We ran vdW-DF-cx on a sheet of NbS2 (two layers, turned 180°, S over Nb) and found that its density of states within about 0.2 eV of the Fermi level is 0.844 states/eV per atom.
When monoclinic Sn4CuAgNiCo [No. 6] ((2+2) SL) is calculated with PW91 (remark: doubtful: the k-mesh, or the interpolation on it, may be too coarse), the density of states within about 0.4 eV of the Fermi level is 0.501 states/eV per atom.
As measured, TaC (Fm-3m) has a density of 14.48 g/cm³ (theoretical density). We ran GGA-PBEsol on hexagonal TaC [No. 186] and found that its lattice constant a is 3.399 Å, its lattice constant c is 10.99 Å, its density is 11.65 g/cm³, its mean distance to the nearest neighbour is 2.065 Å and its mean distance from Ta to its 4 nearest neighbours is 2.075 Å.
We ran r2SCAN meta-GGA on SrPd2Ge2 [I4/mmm] and found that its density of states within about 0.4 eV of the Fermi level is 0.512 states/eV per atom.
We ran GGA-PBE on Co2Cu2AlGaAs2 [Pm] (1 + 1 superlattice) and found that its mean distance from Ga to its 8 nearest neighbours is 2.636 Å and its mean distance from Al to its 8 nearest neighbours is 2.623 Å.
When a sheet of InGaSSe is calculated with revPBE+D3(BJ), the electron affinity is 4.32 eV.
We ran DFT-LDA on trigonal ordered Hf0.5Ti0.5NbCN [No. 156] ((2+2) SL) and found that its formation energy is -1.28 eV/atom.
When a 2D sheet of InS (bilayer, 0° twist, S atop In) is calculated with PBE+D3(BJ), the ionization energy is 6.10 eV.
When tetragonal ordered Mg0.25Cd0.25Zn0.5O [No. 123] ((1+1) SL) is calculated with PW91, the formation energy is -1.63 eV/atom.
We ran HSE06@PBE on rhombohedral ordered Cd0.5Zn0.5Te0.5Se0.5 [No. 160] and found that its computed band gap is 1.54 eV.
When NaBiTe2 [P3m1] is calculated with GGA-PBE, the formation energy is -0.41 eV/atom.
When trigonal ordered Hf0.5Zr0.5SnS2Se2 [No. 156] ((2+2) SL) is calculated with rev-vdW-DF2, the computed band gap is 0.45 eV.
We ran HSE06 hybrid DFT on a 2D sheet of ordered In0.5Ga0.5S (double layer, interlayer rotation 180°, S at the Ga top site) and found that its computed smallest direct gap is 2.451 eV.
When tetragonal ordered Al0.5In0.5B2P2As [No. 115] ((1+1) SL) is calculated with SevenNet-0 (machine-learned potential), the shear modulus (Hill average) is 34.87 GPa and the Young's modulus (Hill average) is 93.86 GPa.
We ran r2SCAN meta-GGA on CsSnClIBr [P4/mmm] (2 + 2 superlattice) and found that its formation energy is -1.40 eV/atom.
We ran MACE-MPA-0+D3(BJ) (machine-learned potential) on CeHfO4 [P4/mmm] (1 + 1 superlattice) and found that its volume is 12.0 Å³/atom.
When tetragonal ordered BaZr0.5Ti0.5O3 [No. 123] ((2+2) SL) is calculated with r2SCAN meta-GGA (remark: doubtful), the hole mass (harmonic mean over directions) is 2.045 m_e.
We ran PET-OMat-S (machine-learned potential) on triclinic ordered CoNiSi0.5Ge1.5 [No. 1] ((2+2) SL) and found that its formation energy is -0.32 eV/atom.
When Ruddlesden–Popper Nb2SrLi2O7 [No. 139] is calculated with revPBE, the mean electron effective mass is 0.41 m_e.
We ran DFT-LDA on a 2D sheet of TaS2 (bilayer, one layer rotated by 180°, S directly above S) and found that its work function is 6.19 eV.
We ran GGA-PBEsol on rhombohedral AgLaO2 [No. 166] (remark: doubtful) and found that its hole mass (harmonic mean over directions) is 1.265 m_e.
When a sheet of TiSSe is calculated with DFT-LDA, the work function is 5.68 eV.
When a 2D sheet of MoS2 (bilayer, 0° twist, S at the hollow site) is calculated with WC, the computed smallest direct gap is 1.701 eV.
When AlCuSe2 (I-42d) is measured, the band gap is 2.7 eV. We ran GGA-PBE on chalcopyrite AlCuSe2 and found that its computed band gap is 0.84 eV.
In experiments on RhGe (Pnma), the formation enthalpy is -0.59 eV per atom (by direct synthesis calorimetry). When orthorhombic RhGe [No. 62] is calculated with GGA-PBEsol, the formation energy is -0.59 eV/atom.
We ran PBEsol+D3(BJ) on a 2D sheet of AsSbSe2Te (double layer, interlayer rotation 180°, Se at the Te top site) and found that its computed band gap is 0.41 eV.
We ran DFT-LDA on a 2D sheet of ZrCl and found that its work function is 4.06 eV.
We ran PET-MAD-S 1.6 (machine-learned potential) on Sn6SiGe [P-4m2] (1 + 1 superlattice) and found that its shear modulus (Hill average) is 21.83 GPa, its Young's modulus (Hill average) is 56.47 GPa, its elastic constant C11 is 78.61 GPa, its elastic constant C12 is 23.35 GPa, its elastic constant C13 is 35.36 GPa and its elastic constant C33 is 64.73 GPa.
When KNaTaNbO6 [R3] (1 + 1 superlattice) is calculated with GGA-PBE, the mean electron effective mass is 0.60 m_e.
We ran PET-OMAD-S (machine-learned potential) on TiNbCuRuAl4 [P-4m2] (2 + 2 superlattice) and found that its formation energy is -0.31 eV/atom.
We ran GGA-PBE on monoclinic PdNiGe2 [No. 11] ((1+1) SL) and found that its volume is 15.2 Å³/atom.
When hexagonal ordered W0.5Mo0.5SeS [No. 187] ((2+2) SL) is calculated with rev-vdW-DF2, the mean electron effective mass is 0.64 m_e.